{"compound": "AlAsInP", "space_group": "#25", "method": "HSE06", "lattice constant a [Å]": 4.081, "lattice constant b [Å]": 4.094, "lattice constant c [Å]": 11.59, "density [g/cm³]": 4.250, "mean distance to the nearest neighbour [Å]": 2.482, "shortest distance from As to its first shell of neighbours [Å]": 2.464}
{"compound": "KMgCuSe2", "space_group": "P2/c", "method": "r2SCAN", "lattice constant a [Å]": 7.436, "lattice constant b [Å]": 5.600, "lattice constant c [Å]": 6.640, "density [g/cm³]": 3.585, "mean distance to the nearest neighbour [Å]": 2.552, "β of the conventional cell [°]": 107.3}
{"compound": "Al2B2GaP5", "space_group": "#8", "system": "+3% uniaxial strain along [010]", "method": "HSE06", "lattice constant a [Å]": 19.00, "lattice constant b [Å]": 3.668, "lattice constant c [Å]": 5.014, "density [g/cm³]": 2.958, "mean distance to the nearest neighbour [Å]": 2.121, "shortest distance from Ga to its first shell of neighbours [Å]": 2.320}
{"compound": "SrInO3", "space_group": "Pm-3m", "method": "r2SCAN", "lattice constant a [Å]": 4.143, "density [g/cm³]": 5.848, "mean distance to the nearest neighbour [Å]": 2.243, "mean distance from Sr to its 12 nearest neighbours [Å]": 2.930}
{"compound": "Mg2Cd3S4Se", "space_group": "R3m", "system": "-0.75% biaxial strain in the (10-10) plane", "method": "HSE06", "lattice constant a [Å]": 4.152, "lattice constant c [Å]": 50.33, "density [g/cm³]": 3.963, "mean distance to the nearest neighbour [Å]": 2.505, "shortest distance from S to its first shell of neighbours [Å]": 2.441, "longest distance from S to its first shell of neighbours [Å]": 2.545}
{"compound": "BiPtTe", "space_group": "#31", "system": "+0.8% uniaxial strain along [001]", "expt.": "unstrained BiPtTe (maslovite, Pa-3): density 11.81 g/cm³", "method": "r2SCAN", "lattice constant a [Å]": 4.245, "lattice constant b [Å]": 5.540, "lattice constant c [Å]": 6.758, "density [g/cm³]": 11.11, "mean distance to the nearest neighbour [Å]": 2.753, "shortest distance from Pt to its first shell of neighbours [Å]": 2.734}
{"compound": "PtS4Sn", "space_group": "#164", "system": "at 2 GPa", "method": "r2SCAN+D3(BJ)", "lattice constant a [Å]": 3.586, "lattice constant c [Å]": 10.62, "density [g/cm³]": 6.207, "mean distance to the nearest neighbour [Å]": 2.467, "shortest distance from Sn to its first shell of neighbours [Å]": 2.544, "longest distance from Sn to its first shell of neighbours [Å]": 2.544}
{"compound": "LaTaO4", "space_group": "I41/a", "system": "+3.6% biaxial strain in the (001) plane", "method": "HSE06", "lattice constant a [Å]": 5.597, "lattice constant c [Å]": 11.29, "density [g/cm³]": 7.211, "mean distance to the nearest neighbour [Å]": 1.975, "shortest distance from Ta to its first shell of neighbours [Å]": 1.873, "longest distance from Ta to its first shell of neighbours [Å]": 1.873}
{"compound": "MgPb2S4Sn", "space_group": "#10", "system": "+2.4% uniaxial strain along [100]", "method": "r2SCAN", "lattice constant a [Å]": 7.200, "lattice constant b [Å]": 4.033, "lattice constant c [Å]": 7.039, "density [g/cm³]": 5.903, "mean distance to the nearest neighbour [Å]": 2.817, "shortest distance from Mg to its first shell of neighbours [Å]": 2.736}
{"compound": "AsHSr", "space_group": "#11", "method": "r2SCAN", "lattice constant a [Å]": 4.380, "lattice constant b [Å]": 4.777, "lattice constant c [Å]": 6.472, "density [g/cm³]": 4.044, "mean distance to the nearest neighbour [Å]": 1.938, "mean distance from As to its nearest neighbour [Å]": 1.541}
{"compound": "NbPt3", "space_group": "#69", "method": "r2SCAN", "lattice constant a [Å]": 5.568, "lattice constant b [Å]": 5.572, "lattice constant c [Å]": 8.064, "density [g/cm³]": 18.00, "mean distance to the nearest neighbour [Å]": 2.784, "mean distance from Pt to its 12 nearest neighbours [Å]": 2.807}
{"compound": "Ca3SiO", "space_group": "Pm-3m", "method": "HSE06", "lattice constant a [Å]": 4.702, "density [g/cm³]": 2.624, "mean distance to the nearest neighbour [Å]": 2.546, "mean distance from Si to its 12 nearest neighbours [Å]": 3.325}
{"compound": "As2CsK2Rb3", "space_group": "#156", "system": "+2% uniaxial strain along [0001]", "method": "r2SCAN", "lattice constant a [Å]": 5.880, "lattice constant c [Å]": 11.27, "density [g/cm³]": 3.037, "mean distance to the nearest neighbour [Å]": 3.550, "shortest distance from As to its first shell of neighbours [Å]": 3.395, "longest distance from As to its first shell of neighbours [Å]": 3.895}
{"compound": "In2Ga2SSe3", "space_group": "Pm", "method": "r2SCAN+D3(BJ)", "lattice constant a [Å]": 6.664, "lattice constant b [Å]": 3.818, "lattice constant c [Å]": 8.521, "density [g/cm³]": 5.057, "mean distance to the nearest neighbour [Å]": 2.459, "β of the conventional cell [°]": 104.9}
{"compound": "IrZn2Ge", "space_group": "P63/mmc", "method": "r2SCAN", "lattice constant a [Å]": 4.155, "lattice constant c [Å]": 8.249, "density [g/cm³]": 10.65, "mean distance to the nearest neighbour [Å]": 2.519}
{"compound": "magnesium orthogermanate", "space_group": "#227", "expt.": "a = 8.246 Å (diffraction), density 4.389 g/cm³ (spinel, single crystal, 298 K)", "method": "r2SCAN", "lattice constant a [Å]": 8.248, "density [g/cm³]": 4.386, "mean distance to the nearest neighbour [Å]": 1.863, "mean distance from Mg to its 6 nearest neighbours [Å]": 2.064}
{"compound": "Cd5S4Se", "space_group": "#8", "method": "r2SCAN", "lattice constant a [Å]": 13.90, "lattice constant b [Å]": 4.192, "lattice constant c [Å]": 10.27, "density [g/cm³]": 4.907, "mean distance to the nearest neighbour [Å]": 2.555, "β of the conventional cell [°]": 119.5}
{"compound": "AlGaIn3N5", "space_group": "#160", "method": "r2SCAN", "lattice constant a [Å]": 3.369, "lattice constant c [Å]": 41.72, "density [g/cm³]": 6.210, "mean distance to the nearest neighbour [Å]": 2.007, "shortest distance from Ga to its first shell of neighbours [Å]": 1.919, "longest distance from Ga to its first shell of neighbours [Å]": 2.034}
{"compound": "GeO4Ti", "space_group": "#65", "system": "+0.75% uniaxial strain along [001]", "method": "r2SCAN", "lattice constant a [Å]": 6.369, "lattice constant b [Å]": 6.413, "lattice constant c [Å]": 2.924, "density [g/cm³]": 5.130, "mean distance to the nearest neighbour [Å]": 1.912, "shortest distance from O to its first shell of neighbours [Å]": 1.905}
{"compound": "Ag3AuSe2", "space_group": "#155", "system": "+2% uniaxial strain along [11-20]", "expt.": "unstrained Ag3AuSe2 (fischesserite, I4132): density 9.05 g/cm³ (calculated from X-ray cell)", "method": "r2SCAN", "lattice constant a [Å]": 7.332, "lattice constant c [Å]": 8.502, "density [g/cm³]": 8.396, "mean distance to the nearest neighbour [Å]": 2.641, "shortest distance from Au to its first shell of neighbours [Å]": 2.474, "longest distance from Au to its first shell of neighbours [Å]": 2.474}
{"compound": "Pb6S2Se3Te", "space_group": "#10", "method": "r2SCAN", "lattice constant a [Å]": 7.552, "lattice constant b [Å]": 4.361, "lattice constant c [Å]": 10.69, "density [g/cm³]": 7.887, "mean distance to the nearest neighbour [Å]": 3.049, "β of the conventional cell [°]": 90.09}
{"compound": "I3Li2Tl", "space_group": "#115", "system": "at 4 GPa", "method": "r2SCAN", "lattice constant a [Å]": 4.132, "lattice constant c [Å]": 10.38, "density [g/cm³]": 5.612, "mean distance to the nearest neighbour [Å]": 2.769}
{"compound": "Al2As2InN", "space_group": "#44", "system": "-0.75% biaxial strain in the (100) plane", "method": "HSE06", "lattice constant a [Å]": 3.890, "lattice constant b [Å]": 11.27, "lattice constant c [Å]": 5.322, "density [g/cm³]": 4.736, "mean distance to the nearest neighbour [Å]": 2.121, "shortest distance from N to its first shell of neighbours [Å]": 1.862}
{"compound": "Cs4GeS6Si", "space_group": "#8", "method": "HSE06", "lattice constant a [Å]": 14.04, "lattice constant b [Å]": 7.253, "lattice constant c [Å]": 10.19, "density [g/cm³]": 3.260, "mean distance to the nearest neighbour [Å]": 2.597, "β of the conventional cell [°]": 125.9}